At the DFT-LDA level, a 5-layer-thick MoS2 film stacked AbA-BcB-AbA-BaB-AbA (atomic planes listed from the bottom, A/B/C for anions and a/b/c for cations) (remark: not checked against measurements; the LDA lacks long-range dispersion) shows an interlayer binding energy E_b per interface of 12.73 meV/Å².

According to r2SCAN meta-GGA, an In atom (neighbours O at 2.09, 2.10, 2.16, 2.18 and 2.25 Å; nearest metal In at 3.09 Å; 2.19 Å from the defect) at an O vacancy (charge +2; the missing O was bonded to 2 In and 1 Ga; nearest metals In at 2.2 Å, Ga at 2.9 Å, Zn at 3.2 Å, In at 3.4 Å and Ga at 3.8 Å) in amorphous In-Ga-Zn oxide (In:Ga:Zn = 2:1:1) (remark: not checked against measurements; a learned potential made the glass; without the cell's charged background, about 0.2 eV higher per unit of positive charge; with the core hole its sign may differ) has an In 1s BE shift (initial state only) vs. mean In BE of the defect-free film of 0.55 eV and an initial-state indium 1s core-electron binding energy minus that of the same atom without the defect of 0.45 eV.

According to r2SCAN meta-GGA, the point defect Ru(Al) in α-Al2O3 (R-3c, rhombohedral) (spin state with total moment 3 μB for defect charge +2 and 2 μB for defect charge +1) (remark: such barriers missed their lab check, and real ones can be far lower) has a classical h⁺ capture barrier (CCD curve crossing, q_initial = +1) of 0.00 eV and an E_b (Marcus), hole capture, q = +1 of 0.00 eV.

At the r2SCAN meta-GGA level, an O atom (bonded to 1 In, 1 Ga and 2 Zn; 2.97 Å from the defect) at an O vacancy (charge 0; the missing O was bonded to 3 In and 1 Zn; nearest metals In at 1.7 Å, Zn at 2.0 Å, In at 2.5 Å, In at 2.9 Å and In at 2.9 Å) in amorphous InGaZnO4 of low density (5.53 g/cm³) (remark: not checked against measurements; a learned potential made the glass; with the core hole its sign may differ) shows an O 1s BE shift (initial state only) vs. mean O BE of the defect-free film of 0.24 eV and an initial-state oxygen 1s core-electron binding energy minus that of the same atom without the defect of 0.24 eV.

According to HSE06 hybrid DFT, V_Ga–2H near the a-SiO2/a-InGaZnO4 interface (within non-crystalline InGaZnO4, 2.6 Å from interface no. 1) (remark: one site in one model; one charge is only metastable; the glass itself may hold the carrier; includes a wider rearrangement of the stack; this method missed its lab check) has a trap energy E_T − E_V for the +2/+1 transition, with respect to the a-InGaZnO4 valence band of -0.55 eV.

According to PBEsol on r²SCAN geometries, substitutional zirconium on an tantalum site in a-Ta4N5 (arithmetic mean over sites) (remark: not checked against measurements; a learned potential made the glass) has a ΔE_sub, reference: bulk Zr, bulk Ta of -1.11 eV.

At the r²SCAN-D4//PBE0-D3(BJ) level, the gas-phase reaction HfCl3(NH2) → HfCl3 + NH2 (remark: not checked against measurements) shows a BDE_298 of 431.2 kJ/mol.

At the transition-state theory on optB88-vdW//r²SCAN+rVV10 level, the reaction CoCp(CO)2 → C7H4CoO2* + H* (by C-H scission; CoCp(CO)2 = dicarbonyl(cyclopentadienyl)cobalt) at a full inhibitor layer of acetylacetone (enol) (bound by Hacac → C5H7O2* + ½ H2; 2.5 per nm²) on clean ruthenium (0001) surface (supercell area 1.57 nm², p_gas = 10 Pa) (remark: not checked against measurements; assumes that the H is carried off; the inhibitors move aside, over an unknown barrier; with estimated vibrations) shows a log10 of the net rate per site in s⁻¹ at 150 °C, ignoring competing reactions of -5.7, a log10 of the net rate per site in s⁻¹ at 250 °C, ignoring competing reactions of -4.9 and a log10 of the net rate per site in s⁻¹ at 350 °C, ignoring competing reactions of -4.4.

According to ωB97M-V//ωB97X-D3(BJ), gaseous Hf(MeCp)⁺ (cation of: (methylcyclopentadienyl)hafnium) (remark: a ground state's spin is unsure; spin-contaminated) has a spin multiplicity of the ground state of 1.

At the PBE0-D3(BJ)//ωB97X-D3(BJ) level, the reaction Mn(CO)2(g) + e⁻ → Mn(CO)⁺(g) + CO(g) + 2e⁻ (remark: not checked against measurements) shows a 0 K thermochemical threshold energy of 7.69 eV.

According to transition-state theory on ωB97M-V//r²SCAN+rVV10, the reaction O-H* + Ru(EtCp)2 → O-Ru(EtCp)* + EtCpH (Ru(EtCp)2 = bis(ethylcyclopentadienyl)ruthenium) at a full inhibitor layer of tris(dimethylamino)(methyl)silane (bound by SiMe(NMe2)3 + H* → SiC5H15N2* + C2H7N; 0.7 per nm²) on SiOCH model surface of methylated a-SiO2 (2.8 Si-CH3/nm², 1.4 OH/nm²) (supercell area 1.45 nm², p_gas = 10 Pa) (remark: not checked against measurements; one patch of a glass that a learned potential made; the slab may have a lower form; with estimated vibrations) has an Arrhenius activation energy referenced to the adsorbed state at 250 °C of 2.65 eV, a log10 of the forward rate constant from the adsorbed state (s⁻¹) at 250 °C of -12.4, a log10 of the backward rate constant (s⁻¹) at 250 °C of 6.8, an Arrhenius activation energy for desorption of the gaseous product at 250 °C of 1.27 eV, a log10 k in s⁻¹ for the product desorption step at 250 °C of 7.0 and a base-10 logarithm of the reactive sticking coefficient, 250 °C of -24.1.

At the rev-vdW-DF2 level, orthorhombic Co2P (Pnma, orthorhombic) (remark: a lower electronic state may exist) shows an average volume per atom of 10.5 A^3/atom. When Co2P (Pnma) is measured, the volume is 10.92 Å³/atom (diffraction).